Experiment gives LaTe2 (P4/nmm) a volume of 31.74 Å³/atom (diffraction). When LaTe2 [Pma2] is calculated with r²SCAN+rVV10, the volume is 32 Å³ per atom.

We ran r2SCAN meta-GGA on SrCaZnIn₇ [P4mm] and found that its density is 6.14 g/cm³, its cohesive energy is 2.58 eV/atom and its states at Fermi level is 0.25 per eV per atom.